How well do first-principles methods describe TbNi(SO4)(OH)3 (Pnma)?

Volume
- calculated, r²SCAN+U: 10.03 Å³/atom
- measured: 10.14 Å³/atom (223 K, diffraction)